{"formula": "rhombohedral Ti4VCN4", "sg": "#160", "xc": "GFN1-xTB (tight binding)", "cell volume per atom [A^3/atom]": 8.8}
{"formula": "cubic NiFe", "sg": "#221", "xc": "PBEsol", "cell volume per atom [A^3/atom]": 11.1, "lab value": "NiFe (P4/mmm): volume = 11.49 Å³/atom (diffraction)"}
{"formula": "tetragonal Sn2CGe", "sg": "#115", "case": "at a pressure of 2 GPa", "xc": "PBEsol", "cell volume per atom [A^3/atom]": 21.1}
{"formula": "ScAlBN3", "sg": "P-3m1", "xc": "PBEsol", "cell volume per atom [A^3/atom]": 10.2}
{"formula": "tungsten", "xc": "GFN1-xTB (tight binding)", "cell volume per atom [A^3/atom]": 17.1, "lab value": "volume = 15.85 Å³/atom (diffraction)"}
{"formula": "tetragonal Pt6PbSb", "sg": "#123", "case": "[110] axis strained uniaxially by -1.5%", "xc": "PBE", "cell volume per atom [A^3/atom]": 17.3}
{"formula": "tetragonal ScZnAlC2", "sg": "#115", "case": "at a pressure of 8 GPa", "xc": "PBEsol", "cell volume per atom [A^3/atom]": 12.5}
{"formula": "orthorhombic CdCu3S3Se", "sg": "#38", "xc": "PET-MAD-S 1.6 (machine-learned potential)", "cell volume per atom [A^3/atom]": 19.6}
{"formula": "rock salt lead telluride", "sg": "#225", "xc": "PET-OMat-S (machine-learned potential)", "cell volume per atom [A^3/atom]": 35.5, "lab value": "volume = 33.36 Å³/atom (120 K, diffraction)"}
{"formula": "orthorhombic CSi11", "sg": "#25", "xc": "GFN1-xTB (tight binding)", "cell volume per atom [A^3/atom]": 19.9}
{"formula": "niobium iron antimonide half-Heusler", "xc": "PBEsol", "cell volume per atom [A^3/atom]": 17.0}
{"formula": "hcp magnesium", "case": "at a pressure of 6 GPa", "xc": "PET-OMat-S (machine-learned potential)", "cell volume per atom [A^3/atom]": 19.9, "lab value": "Mg (P63/mmc) at ambient pressure: volume = 23.79 Å³/atom (diffraction)"}
{"formula": "cubic SnSi2", "sg": "#225", "xc": "PET-OMAD-S (machine-learned potential)", "cell volume per atom [A^3/atom]": 22.4}
{"formula": "gamma-TeO2", "sg": "P212121", "case": "-0.75% biaxial strain in the (001) plane", "xc": "PBE", "cell volume per atom [A^3/atom]": 16.6, "lab value": "unstrained TeO2 (P212121): volume = 15.23 Å³/atom (diffraction)"}
{"formula": "orthorhombic Ag2H2PCl", "sg": "#38", "case": "at a pressure of 12 GPa", "xc": "LDA", "cell volume per atom [A^3/atom]": 11.8}
{"formula": "3R-tantalum disulfide", "sg": "#160", "xc": "LDA", "cell volume per atom [A^3/atom]": 18.2, "lab value": "TaS2 (Fmm2): volume = 35.06 Å³/atom (diffraction)"}
{"formula": "AlBN2", "sg": "P-3m1", "xc": "PBE+D4", "cell volume per atom [A^3/atom]": 12.0}
{"formula": "Cd2HgF6", "sg": "P-3m1", "case": "+1.5% biaxial strain in the (0001) plane", "xc": "MACE-MPA-0 (machine-learned potential)", "cell volume per atom [A^3/atom]": 14.4}
{"formula": "Au2CuGe3", "sg": "P-3m1", "case": "+1.5% biaxial strain in the (0001) plane", "xc": "MACE-MPA-0 (machine-learned potential)", "cell volume per atom [A^3/atom]": 19.2}
{"formula": "hexagonal AgBa3N", "sg": "#194", "xc": "PBEsol", "cell volume per atom [A^3/atom]": 32.5}
{"formula": "rhombohedral W3Fe", "sg": "#166", "xc": "LDA", "cell volume per atom [A^3/atom]": 14.3}
{"formula": "antiperovskite Ni2Fe2N", "sg": "#123", "xc": "PBEsol", "cell volume per atom [A^3/atom]": 10.1}
{"formula": "hexagonal CaAuAs", "sg": "#194", "case": "-1% (10-10) biaxial strain", "xc": "PET-OMat-S (machine-learned potential)", "cell volume per atom [A^3/atom]": 22.7}
{"formula": "aluminum nitride", "case": "at a pressure of 3 GPa", "xc": "r²SCAN", "cell volume per atom [A^3/atom]": 10.3, "lab value": "AlN (P63mc) at ambient pressure: volume = 10.43 Å³/atom (diffraction)"}
{"formula": "rhombohedral CdCuS2", "sg": "#160", "xc": "PBE", "cell volume per atom [A^3/atom]": 21.6}
{"formula": "orthorhombic AlGaZnO4", "sg": "#74", "xc": "PBEsol", "cell volume per atom [A^3/atom]": 9.9}
{"formula": "trigonal ordered Mg0.5Zn0.5Se", "sg": "#156", "case": "P3m1 ordering, 12% unlike pairs", "xc": "LDA", "cell volume per atom [A^3/atom]": 23.5}
{"formula": "hexagonal ordered HfTa1.5Nb0.5N3", "sg": "#187", "xc": "SevenNet-l3i5 (machine-learned potential)", "cell volume per atom [A^3/atom]": 11.1}
{"formula": "orthorhombic PbHg2Zn2S5", "sg": "#44", "xc": "PBEsol", "cell volume per atom [A^3/atom]": 24.1}
{"formula": "rhombohedral AsAlO3", "sg": "#160", "xc": "SevenNet-l3i5+D3(BJ) (machine-learned potential)", "cell volume per atom [A^3/atom]": 11.3}
{"formula": "tetragonal GaAl2P3", "sg": "#119", "case": "+2% (100) biaxial strain", "xc": "MACE-MPA-0 (machine-learned potential)", "cell volume per atom [A^3/atom]": 21.3}
{"formula": "tetragonal RuCoPdSi6", "sg": "#107", "xc": "PET-OMat-S (machine-learned potential)", "cell volume per atom [A^3/atom]": 14.7}